Simulation summary

Task: estimate the r2SCAN+rVV10 result for HgAsO3 in P-31m.
Answer: computed minimum direct band gap 2.15 eV

Q: What does DFT-HSE06 give for CdAs2O6 in P-31m?
A: The computed minimum direct band gap is 4.59 eV.

Task: estimate the DFT-HSE06 result for Li2WO3(TeO3) in R3.
Answer: computed minimum direct band gap 4.26 eV

Q: What does DFT-HSE06 give for Zr2TiSnO8 in P2?
A: The computed minimum direct band gap is 4.74 eV, the volumetric mass density is 5.64 g/cm3 and the formation energy ΔE_cp relative to the most competing phases is 56 meV/atom.

Task: estimate the DFT-HSE06 result for Sr3Bi2O3Te3 in R3m.
Answer: computed minimum direct band gap 1.61 eV

Q: What does DFT-HSE06 give for RbAlH2F2 in P4/mmm?
A: The computed minimum direct band gap is 5.72 eV.

Q: What does DFT-HSE06 give for aluminium vanadate in Cmcm?
A: The computed minimum direct band gap is 4.76 eV.

Q: What does HSE06+D3 give for zinc indium selenide in P21/m?
A: The computed minimum direct band gap is 1.83 eV, the volumetric mass density is 5.69 g/cm3 and the formation energy ΔE_cp relative to the most competing phases is 17 meV/atom.
Experimentally, ZnIn2Se4 (alloy, I-42m) has a smallest direct gap of 1.82 eV. Experimentally, ZnIn2Se4 (defect chalcopyrite, I-4) has a density of 5.36 g/cm³ (298 K).

Task: estimate the DFT-HSE06 result for the thallium gallium tin selenide TlGaSn2Se6 in P1.
Answer: computed minimum direct band gap 2.53 eV
When TlGaSn2Se6 (trigonal, R3) is measured, the band gap is 1.86 eV.

Task: estimate the DFT-HSE06 result for K2Ca(CO3)2 in R-3m.
Answer: computed minimum direct band gap 6.18 eV and volumetric mass density 2.56 g/cm3
When K2Ca(CO3)2 (R-3m) is measured, the density is 2.61 g/cm³ (bütschliite, X-ray density).

Task: estimate the DFT-HSE06 result for boron nitride in P63/mmc.
Answer: computed minimum direct band gap 5.48 eV
Measurements on BN (hexagonal (h-BN), P63/mmc) find a smallest direct gap of 6.4 eV (film, 300 K, photocurrent spectroscopy).

Task: estimate the DFT-HSE06 result for Ca2GeAsCl5 in P3m1.
Answer: computed minimum direct band gap 1.98 eV

Task: estimate the DFT-r2SCAN result for zirconium vanadate in Pnnm.
Answer: computed minimum direct band gap 2.86 eV
When ZrV2O7 (Pa-3) is measured, the optical gap is 2.05 eV (ceramic, 298 K, UV-vis absorption).

Task: estimate the DFT-HSE06 result for the lanthanum bismuth sulfide LaBi3S6 in Pmn21.
Answer: computed minimum direct band gap 2.06 eV and computed electronic band gap E_g with SOC included 1.43 eV

Task: estimate the DFT-HSE06 result for K2MoO3Se in C2/m.
Answer: computed minimum direct band gap 3.41 eV

Q: What does r2SCAN+rVV10 give for Ba2TaSbO6 in Fm-3m?
A: The computed minimum direct band gap is 2.00 eV.

Q: What does DFT-HSE06 give for GaSbH2Cl2 in Imm2?
A: The computed minimum direct band gap is 3.10 eV.

Task: estimate the DFT-HSE06 result for NbBr5 in P-1.
Answer: computed minimum direct band gap 2.50 eV

Task: estimate the r2SCAN+rVV10 result for Li4O(SO4) in F-43m.
Answer: computed minimum direct band gap 4.44 eV

Task: estimate the DFT-HSE06 result for the cesium potassium rhodium chloride Cs2KRhCl6 in Fm-3m.
Answer: computed minimum direct band gap 3.44 eV

Task: estimate the DFT-r2SCAN result for Rb3MoO3F3 in R3.
Answer: computed minimum direct band gap 4.43 eV

Task: estimate the DFT-HSE06 result for TlSeCN in P4/nmm.
Answer: computed minimum direct band gap 3.18 eV

Q: What does DFT-HSE06 give for the barium strontium copper oxide BaSrCu4O4 in I-4m2?
A: The computed minimum direct band gap is 2.94 eV.

Task: estimate the DFT-HSE06 result for KSbSe2 in C2/c.
Answer: computed minimum direct band gap 1.87 eV